Compound & Space group & experiment & Functional & Result \\
\hline
Sr2CrO4 & P21/m & Sr2CrO4 (I4/mmm): band gap 0.3 eV (film, in-plane optical conductivity) & HSE06 hybrid DFT & calculated band gap 3.49 eV \\
MgAg2Ga & P4/mmm & - & r2SCAN meta-GGA & interband ε2 (0.5 eV) 51; interband ε2 (0.75 eV) 42; interband ε2 (1 eV) 38; interband ε2 (1.25 eV) 21; interband ε2 (1.5 eV) 14; interband ε2 (2 eV) 8.7 \\
hexagonal RuHfP & - & - & r2SCAN meta-GGA & wavelength (dip in reflectance) 700 nm; reflectance (dip in reflectance) 48 % \\
IrSr4 & Fdd2, no. 43 & - & r2SCAN meta-GGA & states at Fermi level with spin-orbit coupling 0.65 per eV per atom \\